* ZrGe<sub>2</sub>O<sub>6</sub> (P-31m): r2SCAN meta-GGA volume 10 Å³ per atom
* U<sub>2</sub>O<sub>2</sub>Te (I4/mmm): r2SCAN meta-GGA volume 20 Å³ per atom
* V<sub>2</sub>O<sub>5</sub> (Pnma): r2SCAN+rVV10 volume 14 Å³ per atom; vs measured: V2O5 (Pmmn): volume = 12.91 Å³/atom (diffraction)
* La<sub>3</sub>Ga<sub>3</sub>Al<sub>2</sub>SnO<sub>14</sub> (P321): r2SCAN meta-GGA volume 13 Å³ per atom